Computed values

formula & symmetry & system & lab value & theory & remark & result \\
\hline
Hf3Cu2AgS8 & R-3m & - & - & PET-OMat-S (machine-learned potential) & - & wavenumber of the lowest-lying optical phonon at the Brillouin zone centre (negative if imaginary) 42.73 cm-1 \\
Co3PtCu4 & P2/m & - & - & EAM (force field) & - & compression modulus 147 GPa \\
Cd4SSe2Te & I-42m & - & - & DFT-PBEsol & - & second-order elastic constant C13 45.66 GPa; second-order elastic constant C33 63.03 GPa; second-order elastic constant C44 22.67 GPa; Poisson's ratio (Voigt–Reuss–Hill average) 0.364; polycrystalline longitudinal elastic wave velocity vl 3.603 km s⁻¹; transverse elastic wave velocity in the polycrystal 1.668 km s⁻¹ \\
Fe5Ga & P4/mmm & - & - & PET-OMat-S (machine-learned potential) & - & compression modulus 123 GPa \\
Ag2NiGeSe4 & I-4 & ferromagnetic (110) planes stacked antiferromagnetically & - & DFT-HSE06 & doubtful & net spin moment 0.00 μB per atom \\
TeO3 & P-421c & 2 GPa & TeO3 (R-3c) at ambient pressure: volume = 11.35 Å³/atom (diffraction) & PET-MAD-S 1.6+D3(BJ) (machine-learned potential) & - & cell volume per atom 11.8 Å3/atom \\
RbNaBi2Ti4O12 & Amm2 & - & - & DFT-PBEsol & - & enthalpy of formation -2.51 eV/atom \\
HfZrTi2O8 & P422 & - & - & DFT-HSE06 & doubtful: it includes the strain energy of another functional's geometry & enthalpy of formation -3.43 eV/atom \\